DFT results

According to DFT (PBEsol), hexagonal lithium niobite (LiNbO2) (space group P6_3/mmc, No. 194) has an ε(0) of 15. According to HISS, tetragonal CaAgZnSi2 (space group I-4m2, No. 119) (remark: without LO-TO splitting) has a maximum zone-center phonon frequency (no LO-TO splitting) of 474 cm⁻¹. At the HSEsol level, trigonal Ti4CP2N (space group P-3m1, No. 164) shows a calculated bandgap of 0.0 eV. According to PET-OMat-S (machine-learned potential), Cd4SSe3 (space group Pm) (+0.8% biaxial strain in the (001) plane) has a volume of 29 Å³ per atom. At the HISS level, monoclinic Ba4FeCoO6 (space group C2/m, No. 12) (remark: doubtful) shows a CBM effective mass of 0.50 mₑ. According to DFT (PBEsol), Cs4Cd2SnSi (space group Amm2) has an incompressibility of 13 GPa. According to DFT (PBEsol), Sr2AgAuO4 (space group C2/m) (+1% biaxial strain in the (100) plane) (remark: without LO-TO splitting) has a maximum zone-center phonon frequency (no LO-TO splitting) of 553 cm⁻¹. At the EAM (force field) level, Ag3Cu (space group I4/mmm) (remark: without LO-TO splitting) shows a maximum zone-center phonon frequency (no LO-TO splitting) of 187 cm⁻¹. According to PBE0, trigonal ordered AlAs0.25Sb0.75 (space group P3m1, No. 156) (-1.5% [0001] uniaxial strain) has a calculated smallest direct gap of 1.530 eV. At the DFT (PBEsol) level, rhombohedral ordered In0.4Al0.6N (space group R3m, No. 160) (at 20 gigapascals) shows a volume of 11 Å³ per atom. At the WC level, ZrMoIr6 (space group P4/mmm) shows a calculated bandgap of 0.0 eV. At the rVV10 level, hexagonal CsScS2 (space group P6_3/mmc, No. 194) (-3% [1-100] uniaxial strain) shows a strain-induced change in total energy of 5.429 meV atom⁻¹ and a tension-positive uniaxial stress of -2.226 GPa. In experiments on TiCo2 (Fd-3m), the volume is 12.55 Å³/atom (diffraction). According to SevenNet-0 (machine-learned potential), C15 TiCo2 (space group Fd-3m) has a volume of 12 Å³ per atom. According to PET-MAD-S 1.6 (machine-learned potential), ScIn3BN5 (space group R3m) has a ΔEf of -0.3 eV atom⁻¹. At the DFT (PBEsol) level, rhombohedral Ca2MgSi3 (space group R-3m, No. 166) shows a volume of 19 Å³ per atom. According to PBE0, trigonal CaZn7O8 (space group P3m1, No. 156) has a calculated bandgap of 3.5 eV. At the sX-LDA level, cubic Hf2IrCu (space group Fm-3m, No. 225) (fixed Hf2FeCu cell) shows a calculated bandgap of 0.0 eV. According to HSE12, tetragonal Hf3ScAg4 (space group I4mm, No. 107) has a density of states within about 0.2 eV of the Fermi energy of 0.430 states/eV per atom. According to DFT-LDA, tetragonal CsRbH2I4 (space group I422, No. 97) (remark: without LO-TO splitting) has a maximum zone-center phonon frequency (no LO-TO splitting) of 1023 cm⁻¹. According to r2SCAN meta-GGA, tetragonal Ir3Ga2Al (space group P4/mmm, No. 123) (-0.75% (001) biaxial strain) (remark: without LO-TO splitting) has a maximum zone-center phonon frequency (no LO-TO splitting) of 384 cm⁻¹. According to MACE-MPA-0+D3(BJ) (machine-learned potential), monoclinic SrGaH5 (space group P2_1, No. 4) has a volume of 12 Å³ per atom. At the DFT (PBEsol) level, tetragonal LiMg2AlSe4 (space group I-4, No. 82) (remark: doubtful) shows a hole conductivity effective mass (directional harmonic mean) of 0.583 mₑ. According to DFT (PBEsol), rhombohedral CaAl2P2 (space group R-3m, No. 166) (remark: without LO-TO splitting) has a maximum zone-center phonon frequency (no LO-TO splitting) of 439 cm⁻¹. At the HSE06 hybrid DFT level, CdZn3S3Se (space group R3m) shows a calculated bandgap of 2.4 eV. According to DFT (PBEsol), hexagonal RbLuO2 (space group P6_3/mmc, No. 194) (remark: without LO-TO splitting) has a maximum zone-center phonon frequency (no LO-TO splitting) of 488 cm⁻¹. According to MS2, tetragonal MnOsAl (space group P4/nmm, No. 129) (+2% [100] uniaxial strain) has a density of states within about 0.2 eV of the Fermi energy of 0.743 states/eV per atom. At the DFT-LDA level, TiSi2-type titanium digermanide (+2% (100) biaxial strain, out-of-plane dimension fixed) shows a min. optical phonon freq. at Γ (imag. as negative) of 88.88 cm⁻¹. According to DFT (PBEsol), tetragonal HfTiN (space group P4/nmm, No. 129) has a calculated bandgap of 0.0 eV. According to HSE06 hybrid DFT, Ta2Li (space group P21/m) (on the lattice of Ta2Cu) (remark: without LO-TO splitting) has a maximum zone-center phonon frequency (no LO-TO splitting) of 496 cm⁻¹. At the TM level, trigonal In3NAsSb (space group P3m1, No. 156) (-1% [1-100] uniaxial strain) shows a density of states within about 0.2 eV of the Fermi energy of 0.174 states/eV per atom. According to r2SCAN meta-GGA, ZnCrF6 (space group R-3) has a ΔEf of -2.7 eV atom⁻¹. According to sX-LDA, orthorhombic Cd3SSeTe (space group Imm2, No. 44) has a calculated bandgap of 1.0 eV.